| compound | space group | case | theory | result | experimental value |
|---|---|---|---|---|---|
| In2ZnMgLa | I-4m2 | - | r²SCAN | worst-axis ρ0λ 35.1 ×10⁻¹⁶ Ω m² | - |
| Au2Mg2Ca | I4/mmm | - | r²SCAN | dip position in the reflection spectrum 660 nm; minimum reflectance of the dip 72 % | - |
| Sr2TeI2 | P-3m1 | - | r²SCAN+rVV10 | minimum strontium–iodine bond distance d_min 3.27 angstrom; minimum strontium–tellurium bond distance d_min 3.34 angstrom | - |
| Pd4RhSr2Sb3 | P-4m2 | Mössbauer hyperfine parameters of 121Sb | r²SCAN | average isomer shift relative to InSb 1.25 mm/s | - |
| NiMnO2F2 | P2/c | - | r²SCAN+U shifted to the HSE06 gap | index of refraction at 589 nm along a principal axis tilted 19° from a 2.09; refractive index nb at 589 nm 2.09; refractive index at 589 nm at 19° to the c axis 2.34 | - |
| IrMg3 | P63cm | - | r²SCAN | average volume per atom 18.3 Å³/atom | IrMg3 (P63/mmc): volume 18.43 Å³/atom (diffraction) |
| Bi2Hg | C2/c | - | r²SCAN+rVV10 | unscreened Drude plasma energy 8.40 eV; smallest eigenvalue of the unscreened plasma frequency tensor 8.07 eV; position of the lowest plasmon resonance 11.53 eV; −ε′/ε″ (633 nm) 2.5; percentage of solar radiation absorbed by an opaque slab 14 %; VLT (10 nm film) 30 % | - |
| Zn2MoHf2 | Cmmm | - | r²SCAN | worst-axis ρ0λ 30.8 ×10⁻¹⁶ Ω m² | - |
| CuSCN | P63mc | - | r²SCAN | average QTAIM atomic volume of Cu 14.0 Å3; average QTAIM atomic volume of C 11.7 Å3; average QTAIM atomic volume of N 21.3 Å3; average QTAIM atomic volume of S 20.9 Å3 | - |
| Pb3CrLa5 | P-62m | - | r²SCAN | elastic modulus c11 72.3 GPa; elastic modulus c12 55.2 GPa; elastic modulus c13 28.8 GPa; elastic modulus c33 65.6 GPa; elastic modulus c44 20.3 GPa | - |
| Zr4GeSi3 | Pm | - | r²SCAN | modulus of elasticity in shear 93.3 GPa; E 230 GPa; transverse contraction ratio 0.23; mass density 6.04 g/cm³; K 144 GPa; universal elastic anisotropy (AU) 0.39 | - |
| chalcopyrite SnCdSb2 | - | - | r²SCAN+rVV10 | mean net atomic charge of Cd from Bader analysis 0.33 e; mean net atomic charge of Sn from Bader analysis 0.39 e; mean net atomic charge of Sb from Bader analysis -0.36 e | - |
| KCm2F8 | C2/m | - | r²SCAN | calculated E_CBM − E_VBM in the gapped spin channel 5.53 eV | - |
| AgAl | Pmmn | - | r²SCAN | worst-axis ρ0λ 15.4 ×10⁻¹⁶ Ω m² | - |
| Cs3CmSb2O6 | P-3m1 | - | r²SCAN shifted to the HSE06 gap | absorption threshold for vertical transitions at α = 1 μm⁻¹ 3.73 eV; calculated onset energy in excess of the band gap Eg 0.08 eV; absorption threshold for vertical transitions at α = 10 μm⁻¹ 4.13 eV; absorption coefficient at 589 nm from direct transitions 0.00 per μm; maximum theoretical PV efficiency for a 0.5-micrometer-thick absorber (direct absorption only) 0.4 % | - |
| Ba2YGeSe5 | Cmc21 | - | r²SCAN+rVV10 | plasma frequency 2.17 eV; rms electron group velocity at EF 11.0 ×10⁵ m/s; resistivity–mean free path product (ρλ) 115 ×10⁻¹⁶ Ω m²; lowest Drude plasma frequency 0.10 eV; highest plasma frequency ωp in any direction 3.75 eV; product of resistivity and electron mean free path along the most favourable axis 38.4 ×10⁻¹⁶ Ω m² | - |
| Y3Pd2CuAl3 | P-62m | - | r²SCAN | Re(ε) at 633 nm -2.5; imaginary part of the dielectric function at 633 nm 18 | - |
| NiMn3P4 | Pm | - | r²SCAN | average volume per atom 12.2 Å³/atom | - |
| MnFe5Pt6 | Cmmm | - | r²SCAN | largest spin magnetic moment in an atom-centered sphere 3.96 μB | - |
| Sr2Eu(BO3)2 | C2/m | - | r²SCAN+U | mean local plus induced spin moment per Eu atom 7 μB | - |
| CrRuO4 | Cmmm | 99Ru Mössbauer spectrum | r²SCAN | ruthenium isomer shift referenced to metallic ruthenium -0.11 mm/s; quadrupolar coupling constant at the Ru nucleus -0.34 mm/s; electric field gradient Vzz at Ru -4.44 ×10²¹ V/m²; asymmetry parameter η of the Ru EFG tensor 0.43 | - |
| Zn2MgCa2 | C2/c | - | r²SCAN | magnitude of the Mg quadrupole coupling constant 2.85 MHz; highest Mg NQR frequency 0.763 MHz; electric field gradient Vzz at Zn 2.03 ×10²¹ V/m²; asymmetry parameter η of the Zn EFG tensor 0.71; magnitude of the Zn quadrupole coupling constant 5.98 MHz; highest Zn NQR frequency 1.66 MHz | - |
| InZrY2N | P4/mmm | - | r²SCAN | electric field gradient Vzz at In -4.42 ×10²¹ V/m²; asymmetry parameter η of the In EFG tensor 0.00; magnitude of the In quadrupole coupling constant 82.5 MHz; highest In NQR frequency 13.7 MHz; electric field gradient Vzz at N -1.72 ×10²¹ V/m²; asymmetry parameter η of the N EFG tensor 0.00 | - |
| PuCoSrO5 | C2/c | - | r²SCAN+U | electron m* at 3° relative to the c axis 3.0 m_0; electron m* (∥ b) 4.0 m_0; electron effective mass m* along a direction tilted 3° from the reciprocal axis a* 6.3 m_0 | - |